| Formula | Space group | Method | Remark | Result | measured |
|---|---|---|---|---|---|
| Kr (krypton) | No. 225 | LDA | doubtful | hole mass (harmonic mean over directions) 2.558 m_e | - |
| hcp Cr | P63/mmc | r2SCAN+rVV10 | - | volume 12 Å³ per atom | Cr (Im-3m): volume = 11.99 Å³/atom (diffraction) |